Simulation summary

Within HSE, substitutional Ga on the Mn site (site 2 of 2) in α-manganese(II) molybdate (1 out of 4) (remark: not the ground state; doubtful) is found to have a calculated max. energy gap near EF of 2.051 eV, a calculated E_gap (HOMO-LUMO) of 0.379 eV, a total spin moment per cell of 14 μ_B and a highest spin magnetic moment among all atomic sites of 4.530 μ_B.
Neutral interstitial H in HgCoC₄N₄S₄ (C2) (periodic cell with 28 atoms) was studied in HISS, where its calculated max. energy gap near EF equals 2.315 eV, its calculated E_gap (HOMO-LUMO) equals 2.315 eV, its total spin moment per cell equals 5 μ_B and its highest spin magnetic moment among all atomic sites equals 2.581 μ_B.
Li₃VOF₅ (P1) was studied in DD-RSH-CAM (remark: doubtful), where its calculated max. energy gap near EF equals 9.419 eV.
Experimentally, In2Ga3N5 (alloy, P63mc) has a band gap of 2.05 eV (film, optical transmission). Within HSE, a neutral Ga vacancy (site 2 of 2) in In2Ga3N5 (Imm2) (30-atom cell) is found to have a calculated max. energy gap near EF of 1.153 eV, a calculated E_gap (HOMO-LUMO) of 1.153 eV, a total spin moment per cell of 3 μ_B and a highest spin magnetic moment among all atomic sites of 0.687 μ_B.
In experiments on V2O5 (Pmmn), the band gap is 2.17 eV (n-type, bulk oxide). alpha-divanadium pentoxide was studied in mBEEF, where its calculated max. energy gap near EF equals 2.045 eV and its calculated E_gap (HOMO-LUMO) equals 2.045 eV.
In the lab, undoped Ag3AsO4 (P-43n) shows a band gap of 1.6 eV (powder). Se substituting for O (2-fold site) in Ag3AsO4 (P-1) (1 in 16) was studied in HISS, where its calculated max. energy gap near EF equals 2.106 eV and its calculated E_gap (HOMO-LUMO) equals 2.106 eV.
CuHgF₅ (C2/m) was studied in optPBE-vdW, where its calculated max. energy gap near EF equals 1.375 eV and its calculated E_gap (HOMO-LUMO) equals 0.000 eV.
When SiO2 (phase not stated) is measured, the band gap is 9.0 eV (indirect). Within rSCAN, SiO2 (Ibam) is found to have a calculated max. energy gap near EF of 6.326 eV and a calculated E_gap (HOMO-LUMO) of 6.326 eV.